Simulation summary

AM05 predicts that ilmenite-type manganese metagermanate has a magnetic moment of 0.0 μB per atom.
RPBE predicts that manganese bismuth (P63/mmc, #194) (spins ferromagnetic) has a magnetic moment of 1.8 μB per atom. Experimentally, MnBi (low-temperature phase, P63/mmc) has a saturation moment per atom of 1.98 μB.
PBE+U predicts that K6TiVO7 (Pc, #7) has a magnetic moment of 0.1 μB per atom.
r2SCAN predicts that Cu2CoPtAl4 (Cmmm, #65) has a magnetic moment of 0.1 μB per atom.
RPBE predicts that bcc iron (Im-3m, #229) has a magnetic moment of 2.2 μB per atom. When it is measured, the saturation moment per atom is 2.2 μB (bcc).
vdW-DF-C09 gives CuCo5O6 (P3m1, #156) (at 8 GPa) a magnetic moment of 1.1 μB per atom.
RPBE predicts that WVS2Se2 (P-6m2, #187) has a magnetic moment of 0.1 μB per atom.
AM05 predicts that FePO3 (R3m, #160) has a magnetic moment of 0.0 μB per atom.
PBE gives AgCu2Ni (F-43m, #216) (on the lattice of AgCu2Al) a magnetic moment of 0.0 μB per atom.
PBE gives FeCoNi2 (F-43m) a magnetic moment of 1.4 μB per atom.
HSE06 gives AuVO2 (R-3m, #166) a magnetic moment of 0.3 μB per atom.
MS2 predicts that La2FeAlO6 (I4/m, #87) has a magnetic moment of 0.1 μB per atom.
rVV10 predicts that TiCoCl6 (R3, #146) has a magnetic moment of 0.4 μB per atom.
LDA predicts that SnReSe4 (P-3m1, #164) (at 0.5 GPa) has a magnetic moment of 0.1 μB per atom.
revPBE gives FeCo2NiB4 (Pm) a magnetic moment of 0.0 μB per atom.
LDA predicts that Ti2CoAl3 (Pmm2) has a magnetic moment of 0.0 μB per atom.
PBE+U gives FeNi2TeO6 (R3) (+2% biaxial strain in the (0001) plane) (remark: not the ground state; doubtful) a magnetic moment of 0.8 μB per atom.
PBE gives Zr4CoSb (P4/mcc, #124) a magnetic moment of 0.0 μB per atom.
PBE+U gives Li5Fe2Ni3O10 (P-1, #2) a magnetic moment of 0.7 μB per atom.
RPBE predicts that L12 Fe3Pt (Pm-3m, #221) (at 9 GPa) (remark: doubtful) has a magnetic moment of 2.1 μB per atom. In experiments on Fe3Pt (Cu3Au type, Pm-3m) at ambient pressure, the saturation moment per atom is 2.24 μB (0 K, ordered state).
PBE predicts that ferric oxide (R-3c, #167) (+1.5% uniaxial strain along [1-100]) has a magnetic moment of 0.4 μB per atom. Experimentally, unstrained Fe2O3 (α (hematite), R-3c) has a saturation moment per atom of 0.002 μB (in a saturating field, along perpendicular to [111], weak ferromagnetic moment of canted antiferromagnet).
PBEsol gives Co3Mn2S2 (R-3m, #166) (-4.5% biaxial strain in the (0001) plane) a magnetic moment of 1.0 μB per atom.
PBEsol predicts that Mg3MnZn2O6 (P3m1, #156) (P3m1 order with 0% unlike pairs) has a magnetic moment of 0.4 μB per atom.
LDA predicts that In2Mn2N3Cl3 (P-6m2, #187) has a magnetic moment of 0.7 μB per atom.
PBEsol gives MnMoN2 (P-6m2, #187) (at 6 GPa) a magnetic moment of 0.0 μB per atom.
PBE predicts that MnZnSe2 (P3m1, #156) has a magnetic moment of 1.2 μB per atom.
PBE gives an atomically thin sheet of SbVSe4 (-1.6% uniaxial strain in its plane, at right angles to a shortest lattice vector) a magnetic moment of 0.1 μB per atom.
PBEsol gives FeRu (Pm-3m, #221) (-1% biaxial strain in the (001) plane) a magnetic moment of 0.0 μB per atom.
PBE gives Mo6CoIr (Pm-3, #200) (+1.5% biaxial strain in the (111) plane, other dimensions held) a magnetic moment of 0.3 μB per atom.
LDA (VWN) gives MnCo3 (Pm-3m, #221) (on the lattice of MnZn3) a magnetic moment of 2.0 μB per atom. Measurements on unstrained Co0.75Mn0.25 (alloy, Fm-3m) find a saturation moment per atom of 0.5 μB (magnetisation).
PBE gives RhCo2 (P-6m2) (-1% uniaxial strain along [0001]) a magnetic moment of 1.4 μB per atom.
r2SCAN gives SmCo2Al3 (P6/mmm) (+1.5% biaxial strain in the (0001) plane) a magnetic moment of 1.1 μB per atom.